Sn3SiO8 [Cmmm], at 10 GPa; rigid-ion Morse (force field); average volume per atom: 11 A^3/atom
ScBN2 [P3m1]; SCAN; average volume per atom: 10 A^3/atom
NaMgAs [No. 129], ε_biax = -2.25% in the (001) plane; r2SCAN+rVV10; average volume per atom: 22 A^3/atom [lab value: unstrained NaMgAs (P4/nmm): volume = 23.26 Å³/atom (diffraction)]
YNbPtZn [No. 6]; DFT-PBE; minimum distance from Nb to its nearest neighbors: 2.635 Å; distance from niobium to the furthest atom in its first coordination sphere: 3.413 Å
hexagonal CuSe, input structure in space group P63/mmc; rev-vdW-DF2 (remark: doubtful: it includes the strain energy of another functional's geometry); ΔHf: -0.1 eV atom⁻¹ [lab value: formation enthalpy = -39.6 kJ/mol, or -0.205 eV per atom (at 298 K, by calorimetry)]
LiAg2 [No. 189], uniaxial strain ∥ [1-100]: -2.4%; MACE-MPA-0 (machine-learned potential); strain energy per atom: 1.830 meV atom⁻¹; uniaxial tensile stress (negative in compression): -1.425 GPa
ordered WS1.5Se0.5, 2D sheet, uniaxial ε = +0.5% along the shortest lattice translation; PW91; theoretical bandgap energy: 1.9 eV
In2GaAs3 [P3m1]; PET-OMat-S (machine-learned potential); c44: 24.54 GPa
TaS2, sheet, +4% biaxial strain in its plane; DFT-PBE; mean density of states in a window of roughly ±0.2 eV centred on EF: 0.856 states/eV per atom; strain energy per atom: 47.07 meV atom⁻¹; mean in-plane 2D stress (positive = tensile): 5.384 N/m
BiGe2SbTe5 [No. 156]; PBE+rVV10L; electron effective mass: 0.14 m_0
CoNi2Si6 [I4/mmm]; DFT-PBEsol; mean density of states in a window of roughly ±0.2 eV centred on EF: 0.151 states/eV per atom
anti-K2NiF4-type Ca4Sb2O, ε_biax = +0.8% in the (001) plane; DFT-PBEsol; softest optical mode frequency at q = 0 (negative if unstable): 80.23 cm-1
ordered CuS0.5Se0.25Te0.25 [No. 160]; PET-OMAD-S (machine-learned potential); average volume per atom: 19 A^3/atom
BN [Fmm2]; DFT-HSE06; theoretical minimum direct band gap: 5.911 eV [lab value: BN (hexagonal (layered), P63/mmc): smallest direct gap = 6.42 eV (film, 300 K, photocurrent excitation spectroscopy)]
Co4ZnPb [No. 187]; PET-OMat-S (machine-learned potential); softest optical mode frequency at q = 0 (negative if unstable): -90.91 cm-1
Ti3Co3Ge2Si [No. 174], uniaxial strain ∥ [1-100]: +3.6%; DFT (LDA); mean density of states in a window of roughly ±0.2 eV centred on EF: 0.865 states/eV per atom
ordered In0.25Ga0.25Al0.5N [No. 156], ε_biax = +1% in the (11-20) plane; DFT-PBE; electron effective mass: 0.22 m_0
InGa2As2Bi [No. 156]; PET-OMAD-S (machine-learned potential); c44: 21.66 GPa
TiNb2S4Se2 [No. 164]; PBE+D3(BJ); average volume per atom: 19 A^3/atom
ordered Ga0.75Al0.25N [No. 215], ε_biax = +1.6% in the (001) plane; DFT-PBEsol (remark: without LO-TO splitting); ω_max(Γ): 683 cm-1
ordered Zr0.5Hf0.5S2 [No. 65]; DFT-PBEsol; crystallographic density Dx: 4.935 g/cm^3; average nearest-neighbor distance: 2.500 Å; a-axis length: 8.554 Å; lattice constant b: 8.561 Å; c lattice constant: 3.658 Å; average distance from the Zr site to its 6 nearest neighbors: 2.536 Å
ordered InP0.125As0.875 [No. 121]; MACE-MPA-0+D3(BJ) (machine-learned potential); ΔHf: -0.2 eV atom⁻¹
Nb2Cr2CN [No. 99]; DFT-PBEsol; c-axis resistivity scaling figure of merit (ρ0λ): 21.97 10⁻¹⁶ Ω m²
Au5HI4 [No. 139]; DFT-PBEsol (remark: doubtful: it includes the strain energy of another functional's geometry); ΔHf: 0.0 eV atom⁻¹